DFT (PBEsol) run on Al₅NbTi₂ (P4/mmm, tetragonal) finished: electron-phonon resistivity at 300 K = 21.4 micro-ohm cm
DFT (PBE) run on zinc-blende InP, uniaxial [110] strain of +1.2% finished: volume per atom = 26.6 Å3/atom; vs observed: unstrained InP (F-43m): volume 25.03 Å³/atom (diffraction)